Computed values

| Compound | Symmetry | Case | experiment | Method | Remark | Result |
|---|---|---|---|---|---|---|
| rhombohedral Ru3Co3Ni | R3m | under uniaxial strain of +1.5% in the [0001] direction | - | MACE-MPA-0 (machine-learned potential) | - | energy relative to the unstrained structure 3.030 meV per atom; uniaxial stress σ (positive in tension) 5.129 GPa |
| cubic Pd | Fm-3m | - | bulk modulus = 190 GPa (298 K) | DFT-r2SCAN | - | bulk modulus B 186 GPa |
| rhombohedral Fe2S3 | R-3c | - | - | DFT-PBEsol | doubtful | density of states within about 0.2 eV of the Fermi energy 0.367 states/eV per atom |
| rhombohedral Cs2NaCoF6 | R-3m | +0.5% equibiaxial strain in (0001) | - | r2SCAN+rVV10 | - | cell volume per atom 16.6 Å³ per atom |
| trigonal GaAl2N3 | P3m1 | -3% equibiaxial strain in (0001) | - | DFT-PBE | - | reciprocal of the direction-averaged inverse hole effective mass 0.691 m_0; energy relative to the unstrained structure 28.92 meV per atom; mean in-plane stress σ∥ (positive = tensile) -14.59 GPa |
| beta′-AgZn | Pm-3m | - | volume = 15.72 Å³/atom (diffraction) | DFT-PBEsol | - | cell volume per atom 15.2 Å³ per atom |
| tetragonal ordered Ba0.5Sr0.5HfO3 | P4/mmm | (001) in-plane biaxial strain of +2%, no out-of-plane cell relaxation | - | HSE06@PBE | - | computed Eg (direct) 5.561 eV |
| tetragonal PtCoSi2 | P4/mmm | - | - | DFT-PBEsol | - | min. optical phonon freq. at Γ (imag. as negative) 43.96 cm⁻¹ |